Calculated properties

compound; space group; system; experiment; theory; remark; result
Li2SiSeO6; No. 146; -; -; GGA-PBEsol; -; "hole effective mass mh* harmonically averaged over directions 2.974 m0; Hill-averaged shear modulus GH 54.95 GPa; modulus of elasticity (Hill average) 139.9 GPa; elastic stiffness constant C11 336.7 GPa; elastic stiffness constant C12 110.7 GPa"
Sr2NiTeO6; I4/m; -; Sr2NiTeO6 (C2/m): volume 12.33 Å³/atom (diffraction); GGA-PBEsol; not the ground state; volume 12.3 Å³/atom
C6H13ClN2; No. 36; under 1 GPa; -; rVV10; doubtful: two programs disagree under rVV10; CBM effective mass 1.17 m0
Fe6InSi; No. 166; magnetic ordering: ferromagnetic; -; HSE06 hybrid DFT; -; calculated band gap Eg 0.00 eV
ordered Cd0.75Hg0.25S; No. 38; +0.75% (010) biaxial strain; -; GGA-PBEsol; -; "hole effective mass mh* harmonically averaged over directions 0.253 m0; median optical transition energy E_med 4.709 eV; E_strained − E_unstrained 0.623 meV per atom; average in-plane stress (tensile positive) 0.586 GPa"
Ag4SiGeS6; No. 8; under 8 GPa; -; GGA-PBEsol; -; CBM effective mass 0.41 m0
alpha-Al4SiC4; -; -2% [0001] uniaxial strain; unstrained Al4SiC4 (hexagonal wurtzite-type Al4SiC4, P63mc): band gap 2.5 eV (phase modulated spectroscopic ellipsometry); HSE06 hybrid DFT; -; calculated band gap Eg 1.96 eV
Co3Ag7; C2/m; -; -; PBEsol+DMFT; -; "largest local d moment surviving at long times in the paramagnet 1.812 μB; maximum equal-time d-shell moment 1.919 μB"
ZnMnO3; No. 63; -; -; GGA-PBEsol; -; formation energy -1.42 eV/atom
RuOCl2; Immm; at 4 GPa; -; rVV10; -; "N(E) within ~0.2 eV of EF 0.261 states/eV per atom; average Fermi velocity 6.815 10⁵ m/s"
HfPt2Se6; No. 12; -; -; r2SCAN+D3(BJ); doubtful; optical constant k at λ = 589 nm 1.645
Yb2H3Br; P-3m1; -; -; vdW-DF-cx+U+SOC; -; CBM effective mass 0.40 m0